{"formula": "wurtzite zinc monoxide", "case": "-0.5% (0001) biaxial strain", "xc": "PET-MAD-S 1.6 (machine-learned potential)", "cell volume per atom [Å³ per atom]": 11.7, "lab value": "unstrained ZnO (P63mc): volume = 11.80 Å³/atom (diffraction)"}
{"formula": "B2 ruthenium monoaluminide", "xc": "r2SCAN", "cell volume per atom [Å³ per atom]": 13.3, "lab value": "volume = 13.39 Å³/atom (diffraction)"}
{"formula": "Pt", "sg": "Fm-3m", "xc": "r2SCAN+rVV10", "cell volume per atom [Å³ per atom]": 15.2, "lab value": "volume = 15.08 Å³/atom (diffraction)"}
{"formula": "A7 elemental antimony", "case": "at p = 1 GPa", "xc": "PET-MAD-S 1.6 (machine-learned potential)", "cell volume per atom [Å³ per atom]": 30.8, "lab value": "Sb (R-3m) at ambient pressure: volume = 30.21 Å³/atom (299 K, diffraction)"}